{"compound": "CeNBr", "space_group": "P4/nmm, #129", "system": "native N interstitial", "method": "the study of a defect (r2SCAN, against HSE06's band edges)", "mid-gap defect formation energy in the most favourable chemical-potential limit [eV]": 3.30, "midgap interstitial formation energy E_form relative to the elemental phase [eV]": 2.35}
{"compound": "WC-type tantalum mononitride", "system": "(101̄0) surface plane", "method": "r2SCAN", "energy of hydrogen adsorption with the regularized-restored SCAN (r²SCAN) functional [eV]": -1.35}
{"compound": "Hf₃Al₃C₅", "space_group": "P6₃/mmc, #194", "method": "r2SCAN", "volume [Å3/atom]": 11.9}
{"compound": "NaNbO₂", "space_group": "P6₃/mmc, #194", "system": "(0001) surface plane", "method": "r2SCAN+rVV10", "remark": "may be polar", "specific surface energy [J m⁻²]": 2.10}
{"compound": "CuHg2InS4", "space_group": "Pmn21", "method": "HSE06 with spin-orbit coupling where it matters, averaged at 300 K, over all directions", "average hole effective mass (HSE06) [m0]": 1.27}
{"compound": "PrLuSe₃", "space_group": "Pnma, #62", "method": "HSE06", "remark": "4f levels left out", "calculated minimum direct band gap [eV]": 2.88}
{"compound": "Pa₄Al₃", "space_group": "P6/mmm, #191", "system": "compare: mixture", "method": "PBEsol", "GGA-PBEsol atomic volume [Å3/atom]": 21.24, "formation energy calculated with the PBEsol functional [eV atom⁻¹]": -0.154}
{"compound": "Pr₁₂Si₅Se₂₈", "space_group": "P1, #1", "method": "r2SCAN+rVV10", "bulk elastic modulus [GPa]": 59}
{"compound": "Sc₃ZnN", "space_group": "R3̄c, #167", "system": "neutral N vacancy", "method": "r2SCAN", "M_tot(with vacancy) − M_tot(pristine) [Bohr magnetons]": 0.00}
{"compound": "Li₅Nb₆O₁₈", "space_group": "P1, #1", "method": "r2SCAN", "G [GPa]": 63, "Young's modulus [GPa]": 158}
{"compound": "Ag₈Hg₄CoGe₃O₁₆", "space_group": "C2, #5", "system": "(100) surface plane", "method": "r2SCAN", "remark": "perhaps lowered by a distortion", "specific surface energy [J m⁻²]": 0.57}
{"compound": "CaAg₅Al₇", "space_group": "Imm2, #44", "system": "(101) surface plane", "method": "the study of adsorption in HSE06+D4 (starting from r2SCAN's structures)", "ΔE_ads(COOH) at the HSE06-D4 level [eV]": -1.61}
{"compound": "zinc-blende GaSb", "space_group": "F-43m", "system": "(311) surface", "method": "r2SCAN+rVV10", "specific surface energy [J m⁻²]": 0.76}
{"compound": "CaCu4P2", "space_group": "P42/mnm", "system": "interstitial O", "method": "r2SCAN", "Eb of one added O atom [eV]": 1.51, "relaxation volume Ω_rel of an interstitial oxygen atom [Å3]": 11.5, "O-induced change in net cell magnetic moment (one atom added) [Bohr magnetons]": 0.00}
{"compound": "Mg₃Bi₂O", "space_group": "Cmcm, #63", "method": "r2SCAN+rVV10", "formation energy [eV atom⁻¹]": -1.03}
{"compound": "Nd₃Fe₅O₁₂", "space_group": "Ia3̄d, #230", "system": "(110) surface plane", "method": "r2SCAN+U", "specific surface energy [J m⁻²]": 2.01}
{"compound": "Rh₇Te₁₀", "space_group": "P1̄, #2", "method": "r2SCAN+rVV10", "bulk elastic modulus [GPa]": 86}
{"compound": "Bi₂₄AuSb₇S₄₈", "space_group": "P1, #1", "method": "HSE06", "calculated band gap [eV]": 1.21}
{"compound": "magnesium sulphate (MgSO₄)", "space_group": "Cmcm, #63", "system": "pH: 7", "method": "a Pourbaix diagram (r2SCAN, with tabulated energies of ions and oxides)", "Pourbaix decomposition energy at pH 7 and 1.23 V [eV atom⁻¹]": 0.17, "dissolved plus gaseous atom fraction on an O- and H-free basis (pH = 7, E = 1.23 V) [%]": 100, "volume of O-bearing solid corrosion products normalized to the volume of material consumed (pH 7, 1.23 V)": 0.0}
{"compound": "CsZr₂Sb₃O₁₂", "space_group": "R3̄c, #167", "method": "r2SCAN", "magnetization M [Bohr magnetons per atom]": 0.00}
{"compound": "Pd₄AuB", "space_group": "C2/c, #15", "system": "(100) surface plane", "method": "r2SCAN", "WF [eV]": 4.83}
{"compound": "Mg₂CdTeSe₂", "space_group": "Cc, #9", "method": "r2SCAN+rVV10", "magnetization M [Bohr magnetons per atom]": 0.00}
{"compound": "MnRhGe", "space_group": "Pnma, #62", "system": "(210) surface plane", "method": "r2SCAN", "WF [eV]": 4.48}
{"compound": "ZrTa₂N", "space_group": "P4/nmm, #129", "method": "r2SCAN", "mass density [g/cm3]": 12.78, "energy above the lowest-energy combination of other phases [meV/atom]": 11, "cohesive energy per atom [eV atom⁻¹]": 7.57, "Fermi-level density of states [per eV per atom]": 0.72}